Cd3Pb3Se2Te4 (P3m1) / PET-MAD-S 1.6 (machine-learned potential) / average volume per atom 38.4 A^3/atom
Fe3CoTe4 (P-4m2), -3% biaxial strain in the (001) plane / DFT (PBE) / DOS near E$_F$ (about ±0.2 eV) 0.943 states/eV per atom / spin polarisation near the Fermi level -10.76 % / maximum site-projected spin moment 1.980 μ_B
trigonal Te (P3221), +2.4% uniaxial strain along [0001] / rev-vdW-DF2 / average volume per atom 34.6 A^3/atom [expt.: unstrained Te (P3121): volume = 34.00 Å³/atom (diffraction)]
CeNi4Cd (F-43m), +0.75% uniaxial strain along [001] / DFT (PBE) / wavenumber of the lowest-lying optical phonon at the Brillouin zone centre (negative if imaginary) 106.0 cm-1
Na$_3$H$_6$NbO$_7$ (R3, no. 146), using the Na$_3$H$_6$VO$_7$ cell parameters / DFT (PBE) / calculated lowest direct bandgap 5.007 eV
gamma-P$_3$N$_5$ / PBE+D3(BJ) (remark: doubtful) / directionally averaged hole effective mass (harmonic mean) 0.994 m_e
Sr2TiSnO6 (Fm-3m), on the lattice of Sr2ZrSnO6 / PET-OMat-S (machine-learned potential) / wavenumber of the lowest-lying optical phonon at the Brillouin zone centre (negative if imaginary) -106.7 cm-1
ordered Sn$_{0.2}$Si$_{0.8}$C (R3m, no. 160) / LAK / directionally averaged hole effective mass (harmonic mean) 0.625 m_e
anti-CdI2-type W$_2$C / DFT (r2SCAN) / crystal density 16.75 g/cm^3 / mean nearest-neighbor separation 2.124 angstrom / lattice parameter a 3.059 angstrom / cell parameter along the c axis 4.643 angstrom / shortest W nearest-neighbor distance 2.124 angstrom [expt.: density = 17.34 g/cm³ (Mo2C type, x-ray), a = 2.98, c = 4.71 Å (Cd(OH)2 type, electron diffraction)]
rock-salt ZrN / LAK / DOS near E$_F$ (about ±0.2 eV) 0.335 states/eV per atom / avg. Fermi velocity v$_F$ 10.23 10⁵ m/s
defect chalcopyrite CdGa$_2$Se$_4$, -0.75% (110) biaxial strain / DFT (PBE) / effective mass of electrons 0.14 m_e [expt.: unstrained CdGa2Se4 (I-4): electron mass = 0.14 m_e (single crystal, 13 K, analysis of measured exciton spectra)]
WGe$_2$ (P6$_2$22, no. 180) / DFT (r2SCAN) / elastic modulus C$_{33}$ 376.4 GPa / elastic modulus C$_{44}$ 105.3 GPa / Poisson's ratio (Voigt–Reuss–Hill average) 0.258 / longitudinal sound velocity v$_l$ (polycrystalline) 5.255 km/s / isotropic aggregate V$_S$ 3.003 km/s / Debye temperature derived from elastic moduli 402.2 K
HfPtS$_4$ (P2/m, no. 10), biaxially strained by +1.5% in the (100) plane, cell otherwise fixed / HSE06@PBE / calculated lowest direct bandgap 1.921 eV
CdSnF6 (R-3) / DFT (PBE) / average volume per atom 16.7 A^3/atom [expt.: volume = 15.06 Å³/atom (diffraction)]
TaMo2 (I4/mmm) / AM05 / DOS near E$_F$ (about ±0.2 eV) 0.421 states/eV per atom
Sn$_3$TeSe$_5$ (P3m1, no. 156) / DFT (LDA) / enthalpy of formation -0.31 eV/atom
HfTi4N5 (I4/m) / PET-OMat-S (machine-learned potential) / G$_{VRH}$ 145.6 GPa / VRH-averaged elastic modulus E 368.9 GPa / elastic modulus C$_{11}$ 485.0 GPa / elastic modulus C$_{12}$ 155.1 GPa / elastic modulus C$_{13}$ 142.0 GPa / elastic modulus C$_{33}$ 526.6 GPa [expt.: Ti0.8Hf0.2N (alloy, Fm-3m): Young's modulus = 447 GPa (film, Berkovich nanoindentation)]
Bi$_2$AuCuS$_4$ (Pm, no. 6), +0.75% (001) biaxial strain / MACE-MPA-0 (machine-learned potential) / energy relative to the unstrained structure 0.585 meV per atom / average in-plane stress (σ$_{xx}$ + σ$_{yy}$)/2 (tensile > 0) 0.505 GPa
MgZrOs$_2$C$_4$ (P4mm, no. 99) / PET-OMAD-S (machine-learned potential) / enthalpy of formation 0.37 eV/atom
FeMn2PtNi4 (P4mm) / DFT (PBE) / magnetic moment per atom 1.57 Bohr magnetons per atom
ordered Hf$_{0.75}$Zr$_{0.25}$O$_2$ (P$\bar{4}$m2, no. 115) / hybrid DFT (HSE06) / calculated E$_g$ 6.07 eV
Sr2HfTiO6 (Pmm2) / DFT (r2SCAN) / average volume per atom 13.0 A^3/atom
siderite (FeCO$_3$) / DFT (PBEsol) / lattice parameter a 4.679 angstrom / cell parameter along the c axis 14.87 angstrom / crystal density 4.093 g/cm^3 / mean nearest-neighbor separation 1.459 angstrom [expt.: a = 4.691, c = 15.369 Å (rhombohedral siderite I (calcite type), powder, 300 K, hexagonal setting, synchrotron X-ray diffraction), density = 3.94 g/cm³ (siderite)]
ordered In$_{0.125}$Ga$_{0.375}$Al$_{0.5}$N (Cm, no. 8), ε_[001] = +0.5%, uniaxial / DFT (PBEsol) / calculated E$_g$ 2.04 eV
SrNiOS (Pmmm, no. 47) / BLYP (remark: doubtful) / spin polarisation near the Fermi level -57.23 % / maximum site-projected spin moment 0.441 μ_B
GaAl5P3As3 (P3m1), -2% biaxial strain in the (0001) plane / PBE0@PBE / calculated lowest direct bandgap 3.281 eV
Cr$_2$TiS$_4$ (C2/m, no. 12) / DFT (PBEsol) / magnetic moment per atom 0.84 Bohr magnetons per atom
NbSe2 (P63/mmc) / r²SCAN+rVV10 / DOS near E$_F$ (about ±0.2 eV) 0.881 states/eV per atom
TiMoC$_2$ (R$\bar{3}$m, no. 166) / DFT (PBE) / average volume per atom 10.2 A^3/atom
PbCdSSe (P4/mmm, no. 123) / PET-OMat-S (machine-learned potential) / elastic modulus C$_{44}$ 18.69 GPa / Poisson's ratio (Voigt–Reuss–Hill average) 0.285 / longitudinal sound velocity v$_l$ (polycrystalline) 3.549 km/s / isotropic aggregate V$_S$ 1.946 km/s / Debye temperature derived from elastic moduli 218.8 K
PbGeSSe (R3m, no. 160), using the PbSnSSe cell parameters / hybrid DFT (HSE06) / calculated lowest direct bandgap 0.981 eV
berlinite (AlPO$_4$) (P3$_1$21, no. 152) / DFT (PBEsol) (remark: doubtful: it includes the strain energy of another functional's geometry) / enthalpy of formation -2.72 eV/atom [expt.: formation enthalpy = -1734 kJ/mol, or -2.995 eV/atom (berlinite, hexagonal, 298 K)]